DFT results

Compound; Space group; System; lab value; Theory; Remark; Result
tetragonal GaCuPt2; P4/mmm; -; -; LDA (VWN); -; "DOS within ~0.2 eV of EF 0.198 states/eV per atom; mean magnitude of the group velocity on the Fermi surface 5.048 10⁵ m/s"
rhombohedral Sn4CuPd2; R-3m; -; -; r²SCAN+SOC; -; DOS within ~0.2 eV of EF 0.350 states/eV per atom
α-FeSi2; -; -; -; MS2; -; "DOS within ~0.2 eV of EF 0.384 states/eV per atom; mean magnitude of the group velocity on the Fermi surface 2.685 10⁵ m/s"
tetragonal Pd3Co; P4/mmm; +2% biaxial strain parallel to (001); unstrained Pd3Co (alloy, Fm-3m): ordered moment = 2 μB (for Co, neutron diffuse scattering); LDA; -; "DOS within ~0.2 eV of EF 1.125 states/eV per atom; mean magnitude of the group velocity on the Fermi surface 3.213 10⁵ m/s; spin polarization P close to the Fermi level -47.08 %; largest on-site spin moment 1.951 μB; avg. in-plane stress (+ = tension) 4.111 GPa"
Zr2HfN3; Immm; -; -; LDA; -; DOS within ~0.2 eV of EF 0.325 states/eV per atom
triclinic WFeMo8; P-1; -; -; HSE06; not the ground state; "DOS within ~0.2 eV of EF 0.464 states/eV per atom; spin polarization P close to the Fermi level 9.17 %; largest on-site spin moment 3.388 μB"
trigonal Y3As2Bi; P-3m1; +1.6% biaxial strain parallel to (0001); -; HSE06; -; "DOS within ~0.2 eV of EF 0.116 states/eV per atom; elastic strain energy 4.854 meV/atom; avg. in-plane stress (+ = tension) 1.836 GPa"
orthorhombic Ga2Ir; Immm; -; -; r2SCAN; -; "DOS within ~0.2 eV of EF 0.207 states/eV per atom; mean magnitude of the group velocity on the Fermi surface 7.595 10⁵ m/s; direction-averaged ωp 5.035 eV; orientationally averaged ρλ figure of merit 17.20 10⁻¹⁶ Ω m²"
HfNb2TaC4; P2/m; -; -; vdW-DF; -; DOS within ~0.2 eV of EF 0.359 states/eV per atom
monoclinic Zr4Ti2B3C; C2; with the lattice vectors of Hf2Zr4B3C; -; r2SCAN; -; DOS within ~0.2 eV of EF 0.539 states/eV per atom
alpha-SnO; -; uniaxial [110] strain of -1%; -; HSE06+D3(BJ); -; "DOS within ~0.2 eV of EF 0.036 states/eV per atom; elastic strain energy 1.033 meV/atom; uniaxial stress σ (positive in tension) -2.030 GPa"
hexagonal Al3Co2Nb3; P-62m; -; -; PBEsol+SOC; -; "DOS within ~0.2 eV of EF 0.721 states/eV per atom; largest on-site spin moment 0.620 μB; highest atom-resolved orbital moment mL in absolute value 0.030 μB"
B1 HfN; -; [001], [110] shear strain component = +1.8%; -; PBEsol; -; "DOS within ~0.2 eV of EF 0.295 states/eV per atom; mean magnitude of the group velocity on the Fermi surface 11.05 10⁵ m/s; elastic strain energy 1.514 meV/atom; shear component of the stress tensor 2.371 GPa"
cubic VTi; Pm-3m; -; -; r²SCAN-L; "not the ground state; doubtful"; "DOS within ~0.2 eV of EF 2.295 states/eV per atom; mean magnitude of the group velocity on the Fermi surface 2.979 10⁵ m/s"
orthorhombic HfSc3N4; Cmmm; -; -; HSE06; -; "DOS within ~0.2 eV of EF 0.117 states/eV per atom; GH 183.3 GPa; E_Hill 435.9 GPa; isotropic Poisson ratio (VRH) 0.189; polycrystalline longitudinal sound velocity 8.404 km/s; vt (polycrystal) 5.205 km/s"
orthorhombic AlMgSc; Imma; -; -; optB88-vdW; -; DOS within ~0.2 eV of EF 0.990 states/eV per atom